## hexagonal La2O2S (P-3m1), -1% uniaxial strain along [1-100]
HSE results
theoretical band gap: 4.05 eV

## strontium tin hydride (Sr2SnH8) (C2/m)
GGA-PBEsol results
median energy of the optical transitions: 5.816 eV

## hafnium titanium niobium nitride (Hf2Ti2NbN5) (R-3m)
GGA-PBEsol results
density of states within about 0.2 eV of the Fermi level: 0.348 states/eV per atom

## Sc2Cr2CSi2 (C2/m)
mBEEF results
remark: doubtful: it includes the strain energy of another functional's geometry
formation energy: -0.47 eV/atom

## lanthanum manganese phosphide (LaMnP2) (R-3m), on the lattice of LaTiP2
HSE results
net magnetic moment: 0.94 μB/atom

## lead platinum oxide (PbPtO3) (Cmcm)
HSE results
theoretical band gap: 1.43 eV

## D022 ZrAl3
MS-B86bl results
density of states within about 0.2 eV of the Fermi level: 0.341 states/eV per atom
mean Fermi velocity: 6.044 10⁵ m/s

## SrMoPO2 (P4/mmm)
HSE results
density of states within about 0.2 eV of the Fermi level: 0.197 states/eV per atom

## Fe-Ru-Ni-Cu compound Fe2RuNi2Cu (C2), spins parallel
BEEF-vdW results
theoretical band gap: 0.00 eV

## Nb-W-Co-Pt compound Nb2WCo4Pt (Pmmm)
PET-OMat-S (machine-learned potential) results
shear modulus (Hill average): 98.30 GPa
Young's modulus (Hill average): 256.7 GPa
Poisson's ratio (Hill average): 0.306
longitudinal speed of sound in a polycrystal: 5.369 km/s
transverse speed of sound in a polycrystal: 2.840 km/s
elastic Debye temperature: 395.6 K

## Nb-Au compound NbAu2 (P6/mmm), +1% biaxial strain in the (0001) plane
r²SCAN results
density of states within about 0.2 eV of the Fermi level: 0.303 states/eV per atom
energy relative to the unstrained cell: 4.327 meV/atom
mean in-plane stress, positive in tension: 4.123 GPa

## Sc2Se3 (Fddd)
BEEF-vdW results
hole mass (harmonic mean over directions): 0.347 m_e

## Ti4Ru2CoCu (Amm2)
GGA-PBEsol results
density of states within about 0.2 eV of the Fermi level: 0.733 states/eV per atom

## Ba2Ag2Zn4GaPb (C2)
SOGGA results
density of states within about 0.2 eV of the Fermi level: 0.471 states/eV per atom

## In2Al2P3Sb (R3m), -3% biaxial strain in the (11-20) plane
r²SCAN results
strain normal to the (11-20) plane: 2.267 %

## Fe3Pd3Pt2Ni2 (Pm), +1.8% shear strain between [100] and [010]
GGA-PBEsol results
theoretical band gap: 0.00 eV

## cesium tin fluoride (Cs2SnF6) (Fm-3m)
HSE results
remark: doubtful: it includes the strain energy of another functional's geometry
formation energy: -2.85 eV/atom

## WCl3Br (C2/m), at 2 GPa
PBE0 results
theoretical smallest direct gap: 1.922 eV

## Cs3RhClF5 (Cm)
GGA-PBEsol results
shear modulus (Hill average): 5.10 GPa
Young's modulus (Hill average): 12.96 GPa
Poisson's ratio (Hill average): 0.272
longitudinal speed of sound in a polycrystal: 2.041 km/s
transverse speed of sound in a polycrystal: 1.143 km/s

## BiAsS (Pnma)
r2SCAN+D3(BJ) results
density of states within about 0.4 eV of the Fermi level: 0.069 states/eV per atom

## Co-In compound CoIn2 (Fddd)
HSE12s results
volume: 17.8 Å³/atom
experiment: volume 18.46 Å³/atom (diffraction)

## CdHg3Mg4S2Se6 (Cm), +2% uniaxial strain along [010]
N12-SX results
theoretical band gap: 1.12 eV

## Zr3S2Se2Te2 (P3m1)
HSE12 results
remark: doubtful
theoretical band gap: 0.21 eV

## corundum-type In2S3, -0.75% uniaxial strain along [0001]
GGA-PBEsol results
hole mass (harmonic mean over directions): 0.681 m_e
energy relative to the unstrained cell: 0.341 meV/atom
uniaxial stress, positive in tension: -0.621 GPa

## Ag-Au-Ni-Sn compound AgAuNiSn (P3m1), at 10 GPa
LDA results
remark: doubtful
mean Fermi velocity: 5.998 10⁵ m/s

## calcium zirconium oxide (CaZrO3) (R-3c), on the lattice of SrZrO3
v2-sregTM results
theoretical band gap: 3.84 eV

## W5Mo (P4/mmm)
r²SCAN results
theoretical band gap: 0.00 eV

## CoTeI (P21/m)
LDA results
mean electron effective mass: 0.39 m_e

## cubic CaSiO3 perovskite (Pm-3m)
GAM results
volume: 9.4 Å³/atom
experiment: CaSiO3 (P-1): volume 13.26 Å³/atom (diffraction)

## CuSn2Sb3 (Cm)
r²SCAN results
volume: 31.6 Å³/atom

## PbSi5Ge6 (P3m1), at 0.5 GPa
r²SCAN results
change in volume: -0.673 %

## TiRuRhTl (F-43m)
GGA-PBEsol results
remark: without LO-TO splitting
highest zone-center phonon frequency: 194 cm-1